Simulation summary

Compound  Symmetry  Case  Theory  Remark  Result  observed
Bi₂O₂Te (bismuth oxytelluride)  R3̄m  lattice parameters set to Bi₂O₂Se values  PBE+D3(BJ)  -  D(E) averaged from about 0.2 eV below to about 0.2 eV above EF 0.166 states/eV per atom  -
GeMo₃C₃Sn  P3m1  -  PW91  -  D(E) averaged from about 0.2 eV below to about 0.2 eV above EF 0.532 states/eV per atom  -
WTaSe₄  P6̄m2  -  DFT (PBEsol)  -  D(E) averaged from about 0.2 eV below to about 0.2 eV above EF 0.439 states/eV per atom  -
CuHgZnO₃  Cm  at a pressure of 8 GPa  DFT (PBEsol)  -  D(E) averaged from about 0.2 eV below to about 0.2 eV above EF 0.216 states/eV per atom  -
Li₇Mg  P6̄m2  +2.4% biaxial (0001) strain at constant perpendicular cell length  DFT-LDA  -  D(E) averaged from about 0.2 eV below to about 0.2 eV above EF 0.494 states/eV per atom  -
CaHfAg₂Sn₄  P4/mmm  -  WC  doubtful  D(E) averaged from about 0.2 eV below to about 0.2 eV above EF 0.427 states/eV per atom  -
NiHgPb₄  I422  -  revPBE  -  D(E) averaged from about 0.2 eV below to about 0.2 eV above EF 0.504 states/eV per atom  -
LaCr₂B₆  Immm  -  r2SCAN meta-GGA  -  D(E) averaged from about 0.2 eV below to about 0.2 eV above EF 0.422 states/eV per atom  -
awaruite (FeNi₃)  -  under uniaxial strain of +1% in the [111] direction  DFT (PBE)  -  D(E) averaged from about 0.2 eV below to about 0.2 eV above EF 0.768 states/eV per atom; ⟨vF⟩ 3.129 10⁵ m/s; spin polarization near EF -60.92 %; maximum spin magnetic moment on a single atom 2.905 μ_B; E(ε) − E(0) 0.979 meV/atom; stress along the uniaxial loading direction (positive for tension) 3.027 GPa  unstrained FeNi3 (Pm-3m): ordered moment 3 μB (for Fe, ordered alloy, approximate value, neutron scattering)
CoNiCu  Imm2  +3% biaxial (100) strain at constant perpendicular cell length  DFT (PBEsol)  -  D(E) averaged from about 0.2 eV below to about 0.2 eV above EF 1.232 states/eV per atom; ⟨vF⟩ 2.263 10⁵ m/s; spin polarization near EF -73.68 %; maximum spin magnetic moment on a single atom 1.704 μ_B; E(ε) − E(0) 26.07 meV/atom; mean biaxial stress (tension positive) 12.19 GPa  -
PtNi₃Ti₂Si₂  Pm  under uniaxial strain of +1.2% in the [001] direction  DFT (PBE)  -  D(E) averaged from about 0.2 eV below to about 0.2 eV above EF 0.464 states/eV per atom; E(ε) − E(0) 0.561 meV/atom; stress along the uniaxial loading direction (positive for tension) 1.326 GPa  -
AlCu  P1̄  +2% strain along the [001] axis, no transverse cell relaxation  DFT-LDA  -  D(E) averaged from about 0.2 eV below to about 0.2 eV above EF 0.221 states/eV per atom  -
CuAuSn  I4/mmm  (110) plane strained biaxially by -1.5%  DFT (PBE)  -  D(E) averaged from about 0.2 eV below to about 0.2 eV above EF 0.306 states/eV per atom; E(ε) − E(0) 3.757 meV/atom; mean biaxial stress (tension positive) -2.068 GPa  -
PtPd₂NiSi₄  Pm  under uniaxial strain of +1.5% in the [010] direction  DFT (PBEsol)  -  D(E) averaged from about 0.2 eV below to about 0.2 eV above EF 0.288 states/eV per atom  -
Mn₃AlC  Pm3̄m  -2.4% strain along the [110] axis, no transverse cell relaxation  DFT (PBEsol)  -  D(E) averaged from about 0.2 eV below to about 0.2 eV above EF 0.746 states/eV per atom; spin polarization near EF -39.78 %; maximum spin magnetic moment on a single atom 1.301 μ_B  unstrained Mn3AlC (perovskite type, Pm-3m): ordered moment 1.25 μB (for Mn)
Fe₃Co₂Mn  P4/mmm  -  optB88-vdW  -  D(E) averaged from about 0.2 eV below to about 0.2 eV above EF 1.058 states/eV per atom; spin polarization near EF -6.52 %; maximum spin magnetic moment on a single atom 2.661 μ_B  -
L10 iron platinum  P4/mmm  +1.6% biaxial (001) strain at constant perpendicular cell length  DFT (PBE)  -  D(E) averaged from about 0.2 eV below to about 0.2 eV above EF 0.714 states/eV per atom; ⟨vF⟩ 4.629 10⁵ m/s; spin polarization near EF -47.28 %; maximum spin magnetic moment on a single atom 3.010 μ_B; E(ε) − E(0) 9.417 meV/atom; mean biaxial stress (tension positive) 6.324 GPa  FePt (P4/mmm): ordered moment 2.8 μB (for Fe, by neutron diffraction, on a bulk sample)
B4N3As  Imm2  -  PBE+D3(BJ)  -  D(E) averaged from about 0.2 eV below to about 0.2 eV above EF 0.057 states/eV per atom  -
NaAuH₂O₂  Pm  -  PBE+D4  -  D(E) averaged from about 0.2 eV below to about 0.2 eV above EF 0.110 states/eV per atom  -
Ti₂WMoSi₄  Pm  (001) plane strained biaxially by +2%  DFT-LDA  -  D(E) averaged from about 0.2 eV below to about 0.2 eV above EF 0.455 states/eV per atom; E(ε) − E(0) 11.50 meV/atom; mean biaxial stress (tension positive) 6.552 GPa  -
Pt₂NiGe₂  Amm2  at a pressure of 7.5 GPa  DFT (PBE)  -  D(E) averaged from about 0.2 eV below to about 0.2 eV above EF 0.404 states/eV per atom  -
YAlS₃  Pm3̄m  at a pressure of 2.5 GPa  r2SCAN meta-GGA  -  D(E) averaged from about 0.2 eV below to about 0.2 eV above EF 0.061 states/eV per atom  -
TaOTe  Pmn21  on the lattice of TaOSe  r2SCAN meta-GGA  -  D(E) averaged from about 0.2 eV below to about 0.2 eV above EF 0.539 states/eV per atom  -
MnFeCoNi5  Pmm2  +1% biaxial strain in the (001) plane  DFT (PBEsol)  -  D(E) averaged from about 0.2 eV below to about 0.2 eV above EF 0.831 states/eV per atom; spin polarization near EF -14.31 %; maximum spin magnetic moment on a single atom 3.115 μ_B; E(ε) − E(0) 1.582 meV/atom; mean biaxial stress (tension positive) 2.406 GPa  -
MnCoAlSi  F4̄3m  +1.5% strain along the [111] axis, no transverse cell relaxation  optB88-vdW  doubtful  D(E) averaged from about 0.2 eV below to about 0.2 eV above EF 0.693 states/eV per atom  -
CoNi₃Ge₂Si₂  Pm  +1.5% strain along the [001] axis, no transverse cell relaxation  WC  -  D(E) averaged from about 0.2 eV below to about 0.2 eV above EF 0.318 states/eV per atom  -
W₂MoGeSi₅  Cm  -  DFT (PBE)  doubtful  D(E) averaged from about 0.2 eV below to about 0.2 eV above EF 0.106 states/eV per atom  -
BiRuO₃  P4mm  -  DFT (PBE)  -  D(E) averaged from about 0.2 eV below to about 0.2 eV above EF 0.482 states/eV per atom  -
Pt₂CuIn  P4/mmm  -  DFT (PBE)  -  D(E) averaged from about 0.2 eV below to about 0.2 eV above EF 0.271 states/eV per atom; ⟨vF⟩ 5.751 10⁵ m/s  -
HfWN₂  P6̄m2  lattice parameters set to TiWN₂ values  DFT-LDA  -  D(E) averaged from about 0.2 eV below to about 0.2 eV above EF 0.204 states/eV per atom; ⟨vF⟩ 3.221 10⁵ m/s  -
ordered W₀.₆₂₅Mo₀.₃₇₅  P2  at a pressure of 12 GPa  AM05  -  D(E) averaged from about 0.2 eV below to about 0.2 eV above EF 0.488 states/eV per atom  -
HfNbCN  R3m  -1.5% strain along the [0001] axis, no transverse cell relaxation  DFT (PBEsol)  -  D(E) averaged from about 0.2 eV below to about 0.2 eV above EF 0.321 states/eV per atom; ⟨vF⟩ 6.934 10⁵ m/s; E(ε) − E(0) 4.020 meV/atom; stress along the uniaxial loading direction (positive for tension) -7.549 GPa  -